DFT results

Within N12, ZrAu [P4/nmm] is found to have an atomic volume of 19.5 Å³/atom.
tetragonal HfTe [I4_1md, #109] was studied in MS-B86bl, where its atomic volume equals 23.0 Å³/atom.
Within MS0, tetragonal InGaAl2N4 [I-4, #82] is found to have an atomic volume of 11.8 Å³/atom.
bct Si [I4/mmm, #139] (2 GPa) was studied in SCC-DFTB (tight binding), where its atomic volume equals 21.1 Å³/atom. When Si (Fd-3m) at ambient pressure is measured, the volume is 20.02 Å³/atom (diffraction).